First-principles data

crystal  space group  case  theory  remark  result  experiment
SnGe4Si  Imm2, orthorhombic  +2% biaxial strain in the (001) plane, other dimensions held  GGA-PBEsol  -  mean biaxial stress (tension positive) 2.713 GPa  -
Mg-Ag compound MgAg  R-3m, rhombohedral  -  LDA  -  atomic volume 17 Å³/atom  MgAg (Pm-3m): volume 18.00 Å³/atom (diffraction)
Ge6TeSe5  Cm  +1.2% uniaxial strain along [001]  GGA-PBEsol  -  largest Te–ligand distance in the first coordination shell 3.006 angstrom; mean transverse normal strain -0.388 %  -
FeRuCo6Si8 (iron ruthenium cobalt silicide)  R3, rhombohedral  -  GGA-PBEsol  -  ρ_calc 6.982 g cm⁻³; average distance from each atom to its closest neighbor 2.288 angstrom; length of lattice vector a 6.274 angstrom; c 15.39 angstrom; ⟨d_NN⟩ (Ru site, 13-fold coordination) 2.575 angstrom  -
CaZnFe4O8 (calcium zinc iron oxide)  R3m, rhombohedral  -3% uniaxial strain along [1-100]  SevenNet-0 (machine-learned potential)  -  strain energy per atom 5.161 meV/atom; uniaxial normal stress (compression negative) -4.611 GPa  -
Cr3Ge  Pm-3m  -  GGA-PBE  -  DOS within ~0.2 eV of E_F 1.395 states/eV per atom; mean magnitude of the group velocity on the Fermi surface 2.356 10⁵ m/s  -
InB3N2P2  P3m1  -  LDA  -  DOS within ~0.2 eV of E_F 0.087 states/eV per atom  -
TiNi2In  Fm-3m  -  GGA-PBEsol  -  DOS within ~0.2 eV of E_F 0.866 states/eV per atom; mean magnitude of the group velocity on the Fermi surface 2.867 10⁵ m/s  -
MoSSe  P-3m1, trigonal  -  HSE06@PBE  -  calculated electronic band gap 1.1 eV  MoSSe (Janus 1H monolayer, P3m1): optical gap 1.75 eV (monolayer, 77 K, photoluminescence)
Sn2Zn3O5 (tin zinc oxide)  Imm2, orthorhombic  -  GGA-PBE  -  heat of formation -1.2 eV atom⁻¹  -
Cs3La3Si2I4  Cc  -  PBE+D3(BJ)  -  calculated minimum direct band gap 0.640 eV  -
Bi2TiAlO6 (bismuth titanium aluminum oxide)  P4/mmm, tetragonal  at 6 GPa  GGA-PBEsol  -  DOS within ~0.2 eV of E_F 0.271 states/eV per atom  -
Cs2FBr  R-3m, rhombohedral  -  GGA-PBE  -  ρ_calc 3.973 g cm⁻³; average distance from each atom to its closest neighbor 3.273 angstrom; length of lattice vector a 4.703 angstrom; c 23.88 angstrom; ⟨d_NN⟩ (Br site, 6-fold coordination) 3.591 angstrom  -
Mg3ZnO4  P4/mmm  -2.4% uniaxial strain along [001]  PET-OMat-S (machine-learned potential)  -  strain energy per atom 3.749 meV/atom; uniaxial normal stress (compression negative) -5.327 GPa  -
Ta2Nb2ZrWN6  P-6  on the lattice of Ta2Nb2MoWN6  GGA-PBE  -  DOS within ~0.4 eV of E_F 0.126 states/eV per atom  -
ZnAl2CGe  P3m1, trigonal  -  GGA-PBE  -  heat of formation 0.3 eV atom⁻¹  -
BaSrTi2O6  Pmm2  -  HSE06  -  calculated electronic band gap 3.3 eV  Ba0.5Sr0.5TiO3 (alloy, Pm-3m): optical gap 3.96 eV (film)
Sc2AlGaN4 (scandium aluminum gallium nitride)  P-1, triclinic  P-1 order with 80% unlike pairs  AM05  -  heat of formation -1.4 eV atom⁻¹  -
CaRu2HfO6 (calcium ruthenium hafnium oxide)  R32, rhombohedral  -  SCAN  -  magnetic moment 0.0 Bohr magnetons per atom  -
CdCuS2  R3m  -  PET-OMat-S (machine-learned potential)  -  atomic volume 22 Å³/atom  -
bronze-phase TiO2  -  -  GGA-PBEsol  -  G_VRH 64.16 GPa; E_Hill 173.4 GPa; ν_H 0.352; longitudinal sound velocity v_l (polycrystalline) 8.654 km/s; transverse wave speed c_T in a polycrystalline solid 4.140 km/s  TiO2 (phase not stated): Young's modulus 283 GPa (298 K, isotropic average from single-crystal elastic constants), longitudinal speed of sound 9.15 km/s (298 K), transverse speed of sound 5.15 km/s (isotropic average); TiO2 (rutile, P42/mnm): shear modulus 108.1 GPa, Poisson's ratio 0.278
Ti2S2Se  -  2D slab  WC  -  DOS within ~0.2 eV of E_F 0.788 states/eV per atom  -
KRbAl2Ge2O8  P3, trigonal  +3% biaxial strain in the (0001) plane, other dimensions held  HSE06  -  calculated minimum direct band gap 5.212 eV  -
HfTiO4 (hafnium titanium oxide)  R-3m, rhombohedral  -  GGA-PBE  -  CBM effective mass 0.97 mₑ  -
Ni9Ga3C (nickel gallium carbide)  P4/mmm, tetragonal  +1.5% biaxial strain in the (001) plane, other dimensions held  GGA-PBE  -  calculated electronic band gap 0.0 eV  -
Li-Pd-Cu-Al compound LiPd4CuAl2  R-3m, rhombohedral  -  GGA-PBE  doubtful: it includes the strain energy of another functional's geometry  heat of formation -0.7 eV atom⁻¹  -
MgFeO3  R-3  -  GGA-PBEsol  -  spin polarisation in the vicinity of the Fermi level -100 %; largest on-site spin moment 1.694 μ_B  -
ZnBi2PbO6 (zinc bismuth lead oxide)  R3, rhombohedral  -  LDA  -  CBM effective mass 2.56 mₑ  -
NaBH8O7  P-1, triclinic  -  r2SCAN+D3(BJ)  doubtful: it includes the strain energy of another functional's geometry  heat of formation -1.3 eV atom⁻¹  formation enthalpy -2112 kJ/mol (triclinic, single crystal)
NaNbS2  P63/mmc  -1.5% biaxial strain in the (10-10) plane  HSE06@PBE  -  calculated electronic band gap 1.0 eV  -
TaNbSe5  Cm  -  mBJ  -  harmonic mean of the directional hole effective masses 1.193 mₑ  -
HfRhGe (hafnium rhodium germanide)  P-62m, hexagonal  -  revTPSS  -  DOS within ~0.2 eV of E_F 0.646 states/eV per atom  -